{"formula": "Li2SiO3", "sg": "Cmc21", "xc": "r²SCAN", "lattice constant a [Å]": 9.357, "lattice parameter b [Å]": 5.359, "c [Å]": 4.644, "experiment": "a = 9.394, b = 5.404, c = 4.649 Å (298 K, diffraction, on the paper's own axes)"}